formula	symmetry	system	method	remark	result	observed
NbV₂C₂	R3̄m, rhombohedral	Va(V)[0] center, 35-atom host supercell	HSE06	-	density of states within about 0.4 eV of the Fermi energy 0.346 states/eV per atom	-
CdPbP₂	I4̄2d, tetragonal	-	PBEsol+D3	-	computed energy gap 0.00 eV	-
Pd (palladium)	Fm3̄m, cubic	(311) facet, film thickness 5.8 Å	r2SCAN	-	surface energy per unit area 1.81 J m⁻²	Pd (fcc, Fm-3m): mean surface energy = 2.1 J/m²
YAlO₃ (yttrium orthoaluminate)	-	(010) film, approximately 11 Å thick, indexed in the unit cell of the ordered structure	HISS	-	ionization potential 7.84 eV	-
SrRhNiGa₂	I4̄m2, tetragonal	Co(Rh) center, 1 out of 5	PBEsol	-	energy of substitution 1.06 eV	-
CdGdPd2	Fm-3m	-	r2SCAN	-	density of states within about 0.4 eV of the Fermi energy 0.513 states/eV per atom; spin polarisation in the vicinity of the Fermi level 3.96 %; max. atomic spin moment ms 6.835 μB	-
BiInMn₂O₆	R3, rhombohedral	As(Bi) center, 1 out of 4	r2SCAN-L	-	computed energy gap between occupied and unoccupied states 0.077 eV	-
La4ZnAl2	R-3m	-	r2SCAN	-	average volume per atom 30.5 Å³/atom	-
TaMo₃Ge₄Si₄	Pm, monoclinic	Vac(Si)[0] center (next to 3 Ge, 3 Mo, 2 Si and 2 Ta), 24-atom host supercell	HISS	-	density of states within about 0.4 eV of the Fermi energy 0.286 states/eV per atom	-
ordered MgIn₁.₅Ga₀.₅O₄	R3̄m, rhombohedral	Ga(In)[0] center, 56-atom host supercell	HSE06	-	computed largest Eg near the Fermi energy 3.628 eV; computed energy gap between occupied and unoccupied states 3.628 eV	-
Hf6MnAsP	P-6	-	PBEsol+SOC	-	magnetic moment per atom 0.12 Bohr magnetons per atom	-
KNO₂ (potassium nitrite)	P2₁/c, monoclinic	(001) facet, film thickness 10.1 Å	LDA	-	ionization potential 5.08 eV	-
Ta₃Nb₄Mn	P4/mmm, tetragonal	(110) facet, film thickness 4.5 Å	HISS	-	computed energy gap 0.00 eV	-
Co₂Ni₂PdSi₁₀	Imm2, orthorhombic	-	PBEsol	-	average volume per atom 13.3 Å³/atom	-
Co4PdSe8	I-4m2	Zn substituting for Co, 1 in 8	OFR2	doubtful: it includes the strain energy of another functional's geometry	energy of substitution 0.71 eV	-
Cs₂AgNbS₄	Fddd, orthorhombic	-	HSE06	-	average volume per atom 33.9 Å³/atom	volume = 32.21 Å³/atom (diffraction)